Computed values

When NiCo2Ge2 (Pmma) is calculated with PET-OMat-S (machine-learned potential), the V/N is 12.7 Å³ per atom. When RhFeNi$_{2}$O$_{6}$ (R3) (ordering with R3 symmetry, 50% of pairs unlike) is calculated with r2SCAN meta-GGA, the V/N is 9.7 Å³ per atom. When Sn3SeTe2 (I4/mmm) (+1% uniaxial strain along [001]) is calculated with WC, the V/N is 30.4 Å³ per atom. We ran HSE06 hybrid DFT on SbNbO$_{4}$ (Cmc2$_{1}$) and found that its V/N is 13.9 Å³ per atom. When SbNbO4 (Pna21) is measured, the volume is 13.47 Å³/atom (diffraction). We ran PET-OMat-S (machine-learned potential) on Co$_{2}$RhNi$_{2}$Al$_{5}$ (Amm2) (under biaxial strain of +1% in the (010) plane) and found that its V/N is 12.4 Å³ per atom. When Zr5Si4 (R-3m) (+0.75% biaxial strain in the (0001) plane) is calculated with PET-OMAD-S (machine-learned potential), the V/N is 19.7 Å³ per atom. We ran TM on SrPdPO$_{6}$ (P312) and found that its V/N is 12.5 Å³ per atom. When BeSe$_{2}$ (Pnnm) (at 4 GPa) is calculated with PET-MAD-S 1.6 (machine-learned potential), the V/N is 16.9 Å³ per atom. When Ti$_{4}$N (Cmce) is calculated with r2SCAN meta-GGA, the V/N is 14.7 Å³ per atom. When Mg2Si (Fm-3m) (+0.8% uniaxial strain along [111]) is calculated with PET-MAD-S 1.6 (machine-learned potential), the V/N is 21.2 Å³ per atom. In experiments on unstrained Mg2Si (Fm-3m), the volume is 21.34 Å³/atom (diffraction). We ran r2SCAN meta-GGA on BaLi$_{2}$GeS$_{4}$ (P$\bar{4}$2$_{1}$m) and found that its V/N is 24.2 Å³ per atom. When Ca$_{2}$Co$_{3}$Au (R$\bar{3}$m) is calculated with MACE-MPA-0 (machine-learned potential), the V/N is 17.0 Å³ per atom. We ran r2SCAN+D3(BJ) on Mg$_{4}$Te$_{2}$I$_{3}$Br (Cm) and found that its V/N is 30.1 Å³ per atom. When Si$_{3}$Ru$_{2}$C$_{2}$N$_{3}$ (R3m) (at 16 GPa) is calculated with PET-OMat-S (machine-learned potential), the V/N is 8.6 Å³ per atom. We ran r2SCAN meta-GGA on ZnS (P6$_{3}$mc) (at 5 GPa) and found that its V/N is 18.5 Å³ per atom. When ZnS (8-layer polytype, P63mc) at ambient pressure is measured, the volume is 19.71 Å³/atom (diffraction). We ran PET-OMat-S (machine-learned potential) on NbIrCu$_{4}$ (F$\bar{4}$3m) and found that its V/N is 13.0 Å³ per atom. When Ni$_{2}$AgS$_{4}$ (P2/m) (at 9 GPa) is calculated with PET-OMAD-S (machine-learned potential), the V/N is 15.0 Å³ per atom. When KLiZnO$_{2}$ (C2/m) (+1.2% axial strain in the [001] direction) is calculated with r2SCAN meta-GGA, the V/N is 12.8 Å³ per atom. When La2P (I4/mmm) (-0.75% biaxial strain in the (001) plane) is calculated with SevenNet-0 (machine-learned potential), the V/N is 27.4 Å³ per atom. When Bi$_{3}$RuFe$_{2}$O$_{9}$ (C2/m) is calculated with DFT (PBEsol) (remark: doubtful), the V/N is 11.7 Å³ per atom. When C$_{4}$H$_{4}$Cl$_{2}$HgN$_{2}$O (P2$_{1}$/c) (at 4.5 GPa) is calculated with HSE06+D3, the V/N is 11.3 Å³ per atom. In the lab, C4H4Cl2HgN2O (P21/c) at ambient pressure shows a volume of 13.60 Å³/atom (295 K, diffraction). We ran HSE06 hybrid DFT on RbKCl$_{2}$F$_{12}$ (R$\bar{3}$) (under biaxial strain of -2% in the (11$\bar{2}$0) plane) and found that its V/N is 15.2 Å³ per atom. When Ag$_{3}$AsSe$_{3}$ (R3c) (under biaxial strain of +1.5% in the (0001) plane) is calculated with PET-MAD-S 1.6 (machine-learned potential), the V/N is 24.1 Å³ per atom. When unstrained Ag3AsSe3 (R3c) is measured, the volume is 23.06 Å³/atom (diffraction). When Na$_{2}$IrF$_{6}$ (P$\bar{3}$1m) (under biaxial strain of +1% in the (0001) plane) is calculated with HSE06 hybrid DFT, the V/N is 13.7 Å³ per atom. When RhAg$_{3}$Cu$_{4}$ (P2/m) is calculated with SevenNet-0 (machine-learned potential), the V/N is 14.6 Å³ per atom. We ran DFT-LDA on CdSc$_{2}$SnO$_{6}$ (R3) and found that its V/N is 12.0 Å³ per atom. When GaAl$_{4}$N$_{2}$As$_{3}$ (I$\bar{4}$m2) (at 12 GPa) is calculated with HSE06 hybrid DFT, the V/N is 15.2 Å³ per atom. We ran DFT (PBEsol) on Cs$_{2}$NaVClF$_{5}$ (I4mm) (ferromagnetically ordered) and found that its V/N is 18.8 Å³ per atom. We ran MACE-MPA-0 (machine-learned potential) on Ni$_{3}$CuAl$_{2}$ (P3m1) (under biaxial strain of +2.4% in the (11$\bar{2}$0) plane) and found that its V/N is 12.5 Å³ per atom. When Ta3Ir2PdGaAl2 (Amm2) is calculated with PET-MAD-S 1.6 (machine-learned potential), the V/N is 15.5 Å³ per atom. We ran MACE-MPA-0+D3(BJ) (machine-learned potential) on ordered Cd$_{0.25}$Hg$_{0.75}$S (P$\bar{4}$3m) (under biaxial strain of -1.5% in the (110) plane) and found that its V/N is 25.5 Å³ per atom. We ran DFT-LDA on RbZnSeH (R$\bar{3}$m) and found that its V/N is 21.2 Å³ per atom.